First-principles data

crystal & symmetry & case & expt. & functional & remark & calculated minimum direct band gap [eV] \\
\hline
rutile TiO2 & P4_2/mnm & - & smallest direct gap = 3.2 eV (rutile) & DFT (PBE) & - & 1.85 \\
willemite-type Zn2GeO4 & - & - & band gap = 4.68 eV & r2SCANh & - & 3.73 \\
orthorhombic Rb3Ti3O20P5 & Pca2_1 & r2SCAN-optimized structure & band gap = 3.54 eV (orthorhombic, UV-Vis diffuse reflectance) & TASK & - & 3.46 \\
chalcopyrite AlAgSe2 & I-42d & r2SCAN-optimized structure & band gap = 2.55 eV & G₀W₀@r2SCAN & - & 2.60 \\
Li2ZnSnSe4 & Pc & - & band gap = 1.87 eV (monoclinic) & HSEsol & - & 2.59 \\
monoclinic CaTe2O5 & P2_1/c & - & - & r2SCAN0 & - & 5.97 \\
orthorhombic SnSr2Se5 & P2_12_12 & geometry from r2SCAN plus rVV10 nonlocal correlation & - & mBJ & - & 1.57 \\
rhombohedral LuNaS2 & R-3m & r2SCAN-optimized structure & - & HISS & - & 4.85 \\
BaSm2CuO5 & Pnma & - & - & PBE0 & 4f levels left out & 4.53 \\
tetragonal CuBaSeF & P4/nmm & r2SCAN-optimized structure & band gap = 3.0 eV (P4/nmm, 298 K, bulk, undoped) & PBE0 & - & 3.24 \\
orthorhombic I & - & - & band gap = 1.35 eV (electrical and photoconductivity measurements) & DFT (LDA) & - & 1.07 \\
3C-AlN & - & - & AlN (F-43m): smallest direct gap = 5.93 eV (film, spectroscopic ellipsometry) & r2SCANh & - & 5.64 \\
Tl2CdSnSe4 & I-42m & on the r2SCAN+rVV10 structure & band gap = 1.32 eV (300 K, optical absorption) & r2SCANh & - & 1.36 \\
cubic TiCu3LiS4 & P-43m & r2SCAN-optimized structure & - & r2SCAN0 & - & 3.90 \\
orthorhombic K2SO4 & - & - & - & HSEsol & - & 7.34 \\
tetragonal CsO2 & I4/mmm & - & - & DFT (r2SCAN) & - & 0.32 \\
monoclinic LaPO4 & P2_1/c & r2SCAN-optimized structure & optical gap = 8.0 eV (host exciton creation energy near 10 K) & G₀W₀@HSE06 & - & 9.86 \\
TaCl4 & C2/m & - & - & hybrid DFT (HSE06) & - & 2.28 \\
Pb4Ga4GeS12 & P-421c & on the r2SCAN structure & band gap = 2.35 eV (optical spectrum) & an optimally tuned hybrid with spin-orbit coupling & - & 3.23 \\
K2AgIn3Se6 & C2/c & on the r2SCAN+rVV10 structure & - & CAM-B3LYP & - & 4.61 \\
chalcopyrite InLiTe2 & - & geometry from r2SCAN plus rVV10 nonlocal correlation & band gap = 1.5 eV (tetragonal, direct) & QSGW & - & 3.11 \\
potassium red bronze (Mo3KO9) & - & - & - & PBE+U & - & 2.11 \\
orthorhombic GaYBa2Te5 & Cmc2_1 & geometry from r2SCAN plus rVV10 nonlocal correlation & band gap = 1.08 eV (powder, diffuse reflectance) & G₀W₀@r2SCAN & - & 1.48 \\
orthorhombic HgYCsSe3 & Cmcm & - & band gap = 2.54 eV (single crystal, (001) face, single-crystal optical absorption) & BLYP & - & 1.30 \\